First-principles data

## YGe3 (Cmcm, #63), uniaxially strained by +2% along [010]
PBEsol results
density of states within about 0.2 eV of the Fermi level: 0.300 states/eV per atom
energy relative to the unstrained cell: 3.018 meV/atom
uniaxial stress, positive in tension: 2.406 GPa

## Sr2Sb2O2S3 (C2/m), -1.2% biaxial strain in the (001) plane
PBEsol+D3 results
volume: 20.5 Å³/atom

## Ba2HfS4 (I4/mmm)
HSE06 results
lattice constant a: 4.931 Å
lattice constant c: 15.72 Å
density: 5.051 g/cm³
mean distance to the nearest neighbour: 2.664 Å
experimental value: a = 4.834, c = 15.842 Å (powder X-ray diffraction)

## NiAs-type TiAs (P63/mmc), +4.5% shear strain between [11-20] and [1-100]
HSE12s results
calculated band gap: 0.00 eV

## Ti3HfCN3 (P4mm)
PBEsol results
density of states within about 0.2 eV of the Fermi level: 0.352 states/eV per atom
shear modulus (Hill average): 190.8 GPa
Young's modulus (Hill average): 464.4 GPa
elastic constant C11: 528.5 GPa
elastic constant C12: 200.9 GPa
elastic constant C13: 111.0 GPa

## GaAl2As3 (C222, #21)
LDA results
remark: doubtful
mean electron mass: 0.11 m_e

## wurtzite AlN, +1% uniaxial deformation along [0001], cell otherwise fixed
HSE06 results
calculated band gap: 5.58 eV
experimental value: unstrained AlN (2H, P63mc): band gap 6.2 eV (300 K)

## TaMnFeSn (F-43m, #216)
LDA results
remark: without LO-TO splitting
top optical phonon: 290 cm-1

## Ba2LuPO6 (Fm-3m, #225), +0.8% (001) biaxial strain
PBEsol results
lowest optical phonon at the zone centre (negative if imaginary): 132.7 cm⁻¹
mean electronic relative permittivity: 4.540
long-wavelength refractive index (mean over directions): 2.131
birefringence (extraordinary less ordinary index): -0.002

## TaO (R-3m), at 8 GPa
PBEsol results
volume: 10.6 Å³/atom
experimental value: TaO (Fm-3m) at ambient pressure: volume 10.50 Å³/atom (diffraction)

## Mo2RhAl (Pmmm, #47)
HSE06 results
density of states within about 0.2 eV of the Fermi level: 0.440 states/eV per atom
mean Fermi velocity: 5.515 10⁵ m/s

## MgTi4InN2 (P-6m2, #187)
PBEsol results
volume: 14.2 Å³/atom